DFT results

crystal & space group & system & method & mean atomic volume [Å³/atom] & experiment \\
\hline
trigonal C$_{3}$HfTi$_{5}$ & P31m, #157 & - & PET-OMAD-S (machine-learned potential) & 13.5 & - \\
monoclinic CaF$_{5}$Pd & C2/c, #15 & - & HSE06 & 15.4 & - \\
trigonal BaLaP$_{2}$Pd$_{2}$ & P-3m1, #164 & under 1.5 GPa & r²SCAN & 22.4 & - \\
cubic CO$_{3}$Zr$_{4}$ & Pm-3m, #221 & - & PBEsol & 11.9 & - \\
orthorhombic O$_{4}$PbZr & Cmmm, #65 & - & r²SCAN & 13.5 & - \\
monoclinic CHf$_{3}$N$_{2}$Ti$_{6}$ & C2/m, #12 & - & r²SCAN & 15.1 & - \\
rhombohedral S$_{2}$SeTe$_{3}$Zr$_{3}$ & R3, #146 & - & rVV10 & 27.8 & - \\
orthorhombic O$_{2}$Sr & Immm, #71 & - & vdW-DF2 & 16.3 & O2Sr (I4/mmm): volume 13.76 Å³/atom (diffraction) \\
cubic GaIn$_{3}$P$_{4}$ & P-43m, #215 & - & PET-MAD-S 1.6 (machine-learned potential) & 24.3 & - \\
rhombohedral Cd$_{2}$CsMg$_{2}$P$_{3}$ & R-3m, #166 & - & r2SCAN0 & 25.3 & - \\
LaMgGa2Al & I-4m2 & - & r2SCAN+D3(BJ) & 21.0 & - \\
tetragonal HfPtRhSi & I-4m2, #119 & - & r²SCAN & 15.4 & - \\